Computed values

WZr₃N₆ (No. 45); HSE06; calculated E_gap: 2.42 eV
SiSe (silicon monoselenide) (No. 62); HSE06+D3; calculated E_gap: 0.72 eV
Zr₂NaN₃O₁₂ (No. 167), spin-unpolarized; HSE06; calculated E_gap: 4.92 eV
SiC₃P₄O₁₂N₈H₂₀ (No. 1); HSE06+D3; calculated E_gap: 4.93 eV
YRbS₄ (No. 125); HSE06; calculated E_gap: 2.01 eV
TaCrCa₂O₆ (No. 14); HSE06; calculated E_gap: 4.17 eV
Ga₃₁InO₄₈ (No. 1); r2SCANh; calculated E_gap: 4.10 eV
Sc6TeSe5 (P-6m2); r2SCAN; calculated E_gap: 0.00 eV
ZnMoO4 (P-1); HSE06; calculated E_gap: 5.10 eV [experimental value: optical gap 3.96 eV (roughly, as the cut-off of a 2 mm thickness, at an unstated temperature, by optical transmission, on a single crystal)]
pyrite-type magnesium peroxide; DD-RSH-CAM; calculated E_gap: 9.28 eV [experimental value: MgO2 (Pa-3): optical gap 4.41 eV (nanostructure, UV-Vis absorption)]
InScS₃ (No. 141); DD-RSH-CAM with spin-orbit coupling; calculated E_gap: 2.86 eV
KGa(SO₄)₂ (potassium gallium sulfate) (No. 12); HSE06; calculated E_gap: 6.77 eV